Simulation summary

We ran PBEsol on a Ge$_{\mathrm{Si}}$ center (next to 3 Co, 5 Hf and 1 Si) in hafnium cobalt silicide (Hf$_{3}$CoSi$_{3}$) (#12) (1 in every 18 substituted) and found that its D(E) averaged from about 0.4 eV below to about 0.4 eV above E$_{F}$ is 0.512 states/eV per atom. We ran r2SCAN on a Cd$_{\mathrm{Al}}$ center in intermetallic Ti$_{2}$Al (#139) (1 in every 9 substituted) and found that its unit cell dimension a is 3.178 Å, its lattice parameter c is 9.960 Å, its average distance from the dopant site to its 8 nearest neighbors is 2.828 Å and its ΔV$_{atom}$/V$_{atom}$ is 1.150 %. When a Va$_{\mathrm{N}}$ (q = 0) center (next to 2 Al, 1 Ga and 1 In) in indium gallium aluminum nitride (InGa$_{3}$Al$_{2}$N$_{6}$) (#157) (cell size N$_{atoms}$ = 36) is calculated with HSE06, the mean outward relaxation of the nearest neighbours around the defect is -0.036 Å and the displacement d$_{max}$ of the most displaced host atom is 0.154 Å. When S substituting for O (4-fold site) in Li2HfTeO6 (R3) (1 in 24) is calculated with PBEsol, the theoretical largest gap near E$_{F}$ is 1.899 eV and the theoretical energy gap between occupied and unoccupied states is 1.899 eV. When undoped Li2HfTeO6 (R3) is measured, the band gap is 3.98 eV (powder). When an intermetallic Ta$_{6}$Cr$_{5}$Mn(001) slab (#71) (19.4-Å-thick slab) is calculated with HSE06, the theoretical bandgap energy is 0.00 eV. When the (110) surface of CsCl-type NpAs (Pm-3m) (7.3 Å film) is calculated with PBEsol, the surface energy γ is 1.12 J/m^2. When a SrGeSe$_{3}$(001) slab (#12) (18.8-Å-thick slab) is calculated with MS-B86bl (remark: doubtful: it includes the strain energy of another functional's geometry), the surface energy γ is 0.07 J/m^2. We ran PET-OMat-S (machine-learned potential) on Sn$_{2}$Si$_{6}$C$_{2}$Ge$_{5}$P (#8) (far configuration) and found that its pairwise interaction energy ΔE$_{int}$ (positive = repulsive) is 0.287 eV.